Task: estimate the r2SCAN result for sodium actinium titanium oxide (NaAcTi₂O₆) (Amm2, #38).
Answer: calculated band gap 2.60 eV

Task: estimate the r2SCAN+rVV10 result for Sn₂BaSeI₄ (I4/mcm, #140).
Answer: calculated band gap 1.85 eV

Q: What does r2SCAN+rVV10 give for thallium tetrachloroaurate (C2/c, #15)?
A: The calculated band gap is 1.50 eV.

Q: What does HSE06 give for sodium tetrabromoaluminate (P2₁2₁2₁, #19)?
A: The calculated band gap is 5.40 eV.

Q: What does HSE06 give for LiHCl₂ (Pmn2₁, #31)?
A: The calculated band gap is 7.02 eV.

Task: estimate the r2SCAN result for ordered Zr₀.₅Ti₀.₅O₂ (I4₁/amd, #141).
Answer: calculated band gap 3.93 eV
Experiment gives Zr0.5Ti0.5O2 (alloy, Pbcn) a band gap of 3.65 eV (diffuse reflectance at room temperature).

Q: What does r2SCAN give for K₂SiOTe₂ (P2₁, #4)?
A: The calculated band gap is 2.89 eV.

Q: What does HSE06 give for barium gold antimonide (BaAuSb) (P6₃/mmc, #194)?
A: The calculated band gap is 0.00 eV.

Q: What does HSE06 give for Zn3AlSbTe3 (R3m)?
A: The calculated band gap is 1.88 eV.

Task: estimate the HSE06 result for NaScS₂O₈ (P3, #143).
Answer: calculated band gap 6.65 eV

Q: What does G0W0 with spin-orbit coupling give for Tl₂Se₃Cl₂ (C2, #5)?
A: The calculated band gap is 2.81 eV.

Task: estimate the r2SCAN+rVV10 result for BaSrMg2S4 (Cm).
Answer: calculated band gap 2.91 eV